DFT results

NiAs-type scandium monotelluride, +1% uniaxial strain parallel to [1-100] / PET-MAD-S 1.6 (machine-learned potential) (remark: without LO-TO splitting) / highest Γ-point phonon frequency 216 cm⁻¹
BaO2 (barium peroxide) (space group Fm-3m, #225) / HSE06 (remark: doubtful: the run may have ended in a false, metastable or unconverged electronic or spin state) / calculated electronic band gap 0.0 eV
Al1 In3 P3 Sb1 (space group Cm, #8) / r2SCAN+D3(BJ) / E_f -0.3 eV per atom
wurtzite magnesium telluride (space group P63mc, #186), pressure: 4 GPa / r2SCAN / a-axis length 4.440 angstrom / lattice parameter c 7.237 angstrom / volumetric mass density 4.083 g/cm3 / ⟨d_NN⟩ 2.716 angstrom / shortest Te–X distance (X in the first shell) 2.716 angstrom / maximum distance from Te to its first-shell neighbors 2.721 angstrom; vs measured: MgTe (wurtzite, P63mc) at ambient pressure: a = 4.529, c = 7.345 Å, density = 3.85 g/cm³
Li1 Sb1 Te2 (space group P4mm, #99) / HSE06 / mean atomic volume 29 Å^3/atom
Pt (platinum) (space group P63/mmc, #194) / LDA+SOC / minimum optical phonon frequency ω_min at the Γ point (imaginary modes negative) 35.41 cm⁻¹
MgZn5Se4Te2 (space group P31m) / PBEsol / m_e* 0.12 m_0
Pt-Au compound Pt5Au (space group P4/mmm, #123), under biaxial strain of +2.4% in the (001) plane, other dimensions fixed / EAM (force field) / E(ε) − E(0) 21.80 meV atom⁻¹ / mean in-plane stress σ_∥ (positive = tensile) 8.077 GPa
TiNb2Rh3 (space group P4/mmm) / r2SCAN / volumetric mass density 9.786 g/cm3 / ⟨d_NN⟩ 2.694 angstrom / a-axis length 2.894 angstrom / lattice parameter c 10.99 angstrom / mean distance d_avg of the 12 nearest atoms from the Ti site 2.699 angstrom
Pd-Ni-Ag-Sn compound PdNi2AgSn2 (space group Cmmm, #65) / PBEsol (remark: without LO-TO splitting) / highest Γ-point phonon frequency 249 cm⁻¹
rubidium potassium cadmium telluride RbKCdTe2 (space group I-4m2, #119) / DD-r2SCANH / calculated electronic band gap 1.6 eV
As2 K1 Mg3 P1 Zn1 (space group Pmm2, #25) / PBEsol / Debye temperature from elastic wave velocities 233.5 K
calcium zinc oxide Ca3ZnO4 (space group Cmmm, #65) / r2SCAN+D4 / relative permittivity ε_r (electronic contribution, averaged over directions) 3.868 / directionally averaged long-wavelength refractive index 1.967
potassium arsenide KAs (space group Cmcm, #63) / PBEsol / mean atomic volume 31 Å^3/atom; vs measured: KAs (P212121): volume = 34.11 Å³/atom (diffraction)
YHCl2 (space group P63/mmc) / rVV10 (remark: without LO-TO splitting) / highest Γ-point phonon frequency 1216 cm⁻¹
hexagonal lithium peroxide, (0001) plane strained biaxially by +1.6% / PBEsol / minimum optical phonon frequency ω_min at the Γ point (imaginary modes negative) 132.4 cm⁻¹ / isotropic average of the lattice thermal conductivity tensor at 300 K 4.493 W m-1 K-1 / in-plane (⊥ c) lattice thermal conductivity at 300 K 4.824 W m-1 K-1 / average κ_L at 300 K (isotopically pure) 4.525 W m-1 K-1
Ti2C (dititanium carbide) (space group P-3m1, #164) / HSEsol (remark: doubtful: it includes the strain energy of another functional's geometry) / relative energy vs. the Fd-3m polymorph 53.66 meV atom⁻¹
Hf1 S3 Se5 Sn3 (space group P3m1, #156), +1.5% uniaxial strain parallel to [11-20] / r2SCAN+D3(BJ) / mean atomic volume 25 Å^3/atom
AgPO3 (silver metaphosphate) (space group C2/m, #12) / optB88-vdW / m_e* 0.37 m_0
2H-tin disulfide (space group P-3m1, #164) / rVV10 / minimum optical phonon frequency ω_min at the Γ point (imaginary modes negative) 183.0 cm⁻¹ / isotropic average of the lattice thermal conductivity tensor at 300 K 7.766 W m-1 K-1 / in-plane (⊥ c) lattice thermal conductivity at 300 K 10.57 W m-1 K-1 / average κ_L at 300 K (isotopically pure) 7.893 W m-1 K-1; vs measured: SnS2 (P-3m1): thermal conductivity = 3.45 W/(m K) (nanostructure, 16 nm, in the basal plane, 295 K, microfabricated thermoelectric measurement platform)
RhPd5 (space group P4/mmm), -3% biaxial strain in the (100) plane, other dimensions held / HSE06 / calculated electronic band gap 0.0 eV
In2Se (indium(I) selenide) (space group P-3m1, #164) / vdW-DF-cx (remark: without LO-TO splitting) / highest Γ-point phonon frequency 126 cm⁻¹
rock salt vanadium carbide, shear strain of +2.25% between the [110] and [001] directions / PBEsol+DMFT / largest persistent d-electron local moment in the paramagnet 0.111 μ_B / highest instantaneous on-site magnetic moment of the d electrons 1.719 μ_B / mass enhancement factor 1.176
Sr2CaTe3 (space group P-3m1) / DD-RSH-CAM / calculated electronic band gap 2.7 eV
InAlGa3PAs4 (space group Cm) / r2SCAN / hole conductivity effective mass (directional harmonic mean) 0.170 m_0 / max. Γ phonon freq. (computed cell) 408.7 cm⁻¹ / mixing enthalpy with respect to Cm InAl4PAs4 and Cm InGa4PAs4 -1.980 meV atom⁻¹
9R perovskite barium metasilicate, -1.5% uniaxial strain parallel to [1-100] / r2SCAN / minimum optical phonon frequency ω_min at the Γ point (imaginary modes negative) 111.8 cm⁻¹ / relative permittivity ε_r (electronic contribution, averaged over directions) 3.669 / directionally averaged long-wavelength refractive index 1.915; vs measured: unstrained BaSiO3 (P212121): refractive index = 1.67
Br2 Cl4 Rb2 Zr1 (space group I4/mmm, #139) / PBEsol / mean atomic volume 30 Å^3/atom
nickel silver antimonide Ni2AgSb (space group Fm-3m, #225), constrained to the Ni2CuSb lattice / SCAN / mean density of states in a window of roughly ±0.2 eV centred on E_F 0.425 states/eV per atom / average Fermi velocity 7.473 10⁵ m/s / maximum site-projected spin moment 0.000 μ_B
strontium palladium antimonide SrPdSb (space group P63/mmc, #194) / HSE06 (remark: without LO-TO splitting) / highest Γ-point phonon frequency 201 cm⁻¹
F3 Na3 O3 W1 (space group R3, #146) / r2SCAN / m_e* 2.65 m_0
ZrNi2B2 (space group I4/mmm) / r2SCAN / phonon-limited basal-plane resistivity at 300 K 21.66 micro-ohm cm / phonon-induced electrical resistivity in the c direction at 300 K 8.863 micro-ohm cm / electron-phonon coupling constant λ 0.335 / electronic mean free path ℓ at 300 K 8.086 nm
MgSe (magnesium selenide) (space group R3m, #160) / DD-RSH-CAM / calculated E_g^dir 4.298 eV; vs measured: MgSe (zinc blende, F-43m): band gap = 4.05 eV (300 K)